Simulation summary

With DFT (PBE), we obtain for HfAlCrN₃ (I4mm) a density of states within about 0.2 eV of the Fermi energy of 0.171 states/eV per atom, a spin polarisation of the electronic states near the Fermi level of -42.70 % and a maximum atom-resolved spin moment of 2.170 μ_B.
With BLYP, we obtain for a sheet of SnGaSbTe4 (remark: doubtful) an EA of 4.60 eV.
Calculations on tetragonal perovskite TiPbO₃ with DFT (r2SCAN) (remark: doubtful: it includes the strain energy of another functional's geometry) yield a ΔE relative to I4/m of -1.67 meV/atom.
Calculations on TiSn2S2Se4 (P3m1) (-1% uniaxial strain along [11-20]) with HSEsol (remark: doubtful: the step to a band edge, which was taken from another method's bands, may not hold here) yield a theoretical E_gap of 0.39 eV.
Calculations on VWO₄ (P2₁/c) (spins alternating (001) planes) with LDA+U yield a density of states within about 0.4 eV of the Fermi energy of 0.387 states/eV per atom and a maximum atom-resolved spin moment of 1.785 μ_B.
Calculations on AgCoRhNb (Pmmm) with DFT (PBEsol) yield a density of states within about 0.2 eV of the Fermi energy of 0.254 states/eV per atom and an avg. Fermi velocity vF of 3.707 10⁵ m/s.
Calculations on lonsdaleite (C) (+0.8% biaxial strain in the (0001) plane) with DFT (PBE) yield a unit-cell parameter a of 2.533 Å, a lattice parameter c of 4.181 Å, a density ρ of 3.434 g/cm³, an average nearest-neighbor distance of 1.554 Å, a d_min(C–first shell) of 1.554 Å and a maximum first-shell bond length around carbon of 1.567 Å. In experiments on unstrained C (P63/mmc), a = 2.518, c = 4.183 Å (polycrystal, XRD Rietveld refinement). In experiments on unstrained C (phase not stated), the density is 3.52 g/cm³ (denser of two forms listed).
With AM05, we obtain for InBN2 (P3m1) a wavenumber of the lowest-lying optical phonon at the Brillouin zone centre (negative if imaginary) of 184.7 cm-1.
Calculations on SnGeSe4 (P-3m1) (+1% biaxial strain in the (0001) plane) with PBE+D3(BJ) yield a density of states within about 0.2 eV of the Fermi energy of 0.185 states/eV per atom, a strain-induced change in total energy of 1.588 meV/atom and a mean in-plane stress (negative in compression) of 1.037 GPa.
With DFT (PBE), we obtain for SnMnCs₂Te₄ (Fddd) (+3.6% uniaxial strain along [010]) a net magnetic moment μ of 0.62 μ_B/atom.
Calculations on MoCrTaC₃ (P3m1) (+2% biaxial strain in the (0001) plane) with DFT (PBE) yield a cell volume per atom of 10.4 Å³ per atom.
Calculations on NbLuO₄ (P-4m2) with DFT (PBEsol) yield a density ρ of 8.327 g/cm³, an average nearest-neighbor distance of 2.060 Å, a unit-cell parameter a of 3.530 Å, a lattice parameter c of 5.310 Å and an average Lu-site bond length (4 nearest neighbors) of 2.127 Å.